[revPBE0] beta-strontium dibromide: mean atomic volume = 35.1 Å3/atom; vs lab value: SrBr2 (P4/n): volume = 32.22 Å³/atom (diffraction)
[optPBE-vdW] NbVAu2 in P4/mmm, -1.5% biaxial strain in the (110) plane: DOS within ~0.2 eV of EF = 1.156 states/eV per atom, average Fermi velocity = 3.132 10⁵ m/s
[r2SCAN+D3(BJ)] CsMg4PAs2 in P4/mmm: me* = 0.36 m0
[PET-OMAD-S (machine-learned potential)] YInGaAlP4 in Pm (remark: doubtful: the cell is unstable against strain in DFT): K0 = 69 GPa
[DFT-PBEsol] ordered Pt4PdZn0.5Hg0.5 in I4/mmm: DOS within ~0.4 eV of EF = 1.146 states/eV per atom, Hill shear modulus = 58.89 GPa, VRH Young's modulus = 163.2 GPa, elastic stiffness c11 = 283.4 GPa, elastic stiffness c12 = 224.8 GPa, elastic stiffness c13 = 205.7 GPa
[PBEsol+SOC] Mn-Fe-Al compound Mn3FeAl4 in P4/mmm: net magnetization = 0.75 μ_B/atom
[DFT-r2SCAN] ordered Ba0.5Sr0.5SnN2 in I-4, uniaxially strained by -1% along [110]: unit-cell parameter c = 7.872 angstrom, mass per unit volume = 6.044 g/cm³, mean nearest-neighbour (NN) spacing = 2.223 angstrom, shortest bond length from Ba to its first coordination sphere = 2.717 angstrom, maximum first-shell Ba–neighbour separation r_max = 2.717 angstrom, mean transverse normal strain = 0.479 %
[DFT-PBEsol] SrRu2BGe2 in P4/mmm: basal-plane ρλ = 18.94 10⁻¹⁶ Ω m², (ρλ)_c = 15.89 10⁻¹⁶ Ω m², ν_VRH = 0.228, longitudinal wave velocity of the polycrystalline aggregate = 5.769 km s⁻¹, transverse sound velocity vt of the polycrystalline aggregate = 3.426 km s⁻¹, θD from elastic constants = 446.6 K
[HISS] Zr5Ru in Cmmm: calculated bandgap energy = 0.00 eV
[MACE-MPA-0 (machine-learned potential)] Heusler MnCo2Si in Fm-3m, +3% biaxial strain in the (110) plane (remark: without LO-TO splitting): top zone-centre optical mode = 327 1/cm
[DFT-HSE06] In5P2AsNSb in Cm (remark: doubtful: it includes the strain energy of another functional's geometry): formation energy = -0.12 eV/atom
[WC] Ag2ZnSiO4 in Pc, uniaxially strained by +1% along [001]: mean atomic volume = 12.8 Å3/atom; vs lab value: unstrained Ag2ZnSiO4 (Pc): volume = 12.98 Å³/atom (diffraction)
[r2SCAN+SOC] ordered TaAl1.5In0.5 in Fmmm: DOS within ~0.2 eV of EF = 0.531 states/eV per atom
[DFT-PBEsol] ordered Cd0.5Zn0.5In2O4 in R3m, -0.8% biaxial strain parallel to (0001): strain energy = 1.309 meV/atom, average in-plane stress (σxx + σyy)/2 (tensile > 0) = -1.988 GPa
[DFT (LDA)] Mg-Rh-Cu-Ga compound MgRhCuGa in F-43m: formation energy = -0.39 eV/atom
[DFT-r2SCAN] ordered Cd0.75Hg0.25Se0.5Te0.5 in P3m1: unit-cell edge length a = 4.492 angstrom, unit-cell parameter c = 14.70 angstrom, mass per unit volume = 6.151 g/cm³, mean nearest-neighbour (NN) spacing = 2.712 angstrom
[HSE06+D3(BJ)] ordered MgVI0.5Br3.5 in Cm (remark: not the ground state): mean atomic volume = 25.9 Å3/atom
[r2SCAN+D3(BJ)-ATM] PdCu2 in C2/m, +2.4% uniaxial strain along [100]: mean atomic volume = 12.7 Å3/atom
[DFT-r2SCAN] La2SnN (lanthanum tin nitride) in R-3m, constrained to the Y2SnN lattice (remark: doubtful): c-axis unscreened plasma energy = 2.393 eV, (ρλ)_c = 33.75 10⁻¹⁶ Ω m²
[DFT (LDA)] Ru-Cu compound RuCu7 in P4/mmm: mean atomic volume = 11.3 Å3/atom
[PBEsol+DMFT] Y-Pd-Zn-Al compound Y2PdZnAl4 in Amm2: long-time d-shell moment in the paramagnet (maximum over sites) = 0.010 Bohr magnetons, largest equal-time local magnetic moment of any d shell = 0.756 Bohr magnetons, quasiparticle mass renormalization = 1.002
[DFT (LDA)] 2H-tungsten(IV) telluride, uniaxially strained by -0.8% along [0001] (remark: without LO-TO splitting): top zone-centre optical mode = 248 1/cm
[DFT (LDA)] gamma-TiAl in P4/mmm: DOS within ~0.4 eV of EF = 0.921 states/eV per atom
[MACE-MPA-0 (machine-learned potential)] V-Cr-Ni compound VCrNi8 in P4/m: K0 = 204 GPa
[DFT-HSE06] Al6Si5 (aluminum silicide) in R-3c: calculated bandgap energy = 1.00 eV
[r2SCAN+SOC] Ta-Ag-Zn compound TaAgZn2 in P4mm: DOS within ~0.2 eV of EF = 0.298 states/eV per atom, average Fermi velocity = 7.376 10⁵ m/s
[DFT-r2SCAN] W-Cu compound WCu5 in C2/m: average nearest-neighbor distance at the 8-coordinate Cu site = 2.519 angstrom
[BEEF-vdW] Zr-Sn compound ZrSn in P4/mmm: mean atomic volume = 22.7 Å3/atom
[DFT (LDA)] ordered In0.5Al0.25Ga0.25Se in C2: mean atomic volume = 25.4 Å3/atom
[DFT (LDA)] Zr-Al compound Zr2Al in I4/mmm, constrained to the Ti2Al lattice: DOS within ~0.2 eV of EF = 0.721 states/eV per atom, average Fermi velocity = 4.463 10⁵ m/s
[DFT-HSE06] Mo3Ag in Immm: lowest ω_opt(Γ) (< 0 if imaginary) = 120.2 1/cm
[DFT-r2SCAN] Pb2CdSSe2 in I4mm: mean atomic volume = 26.6 Å3/atom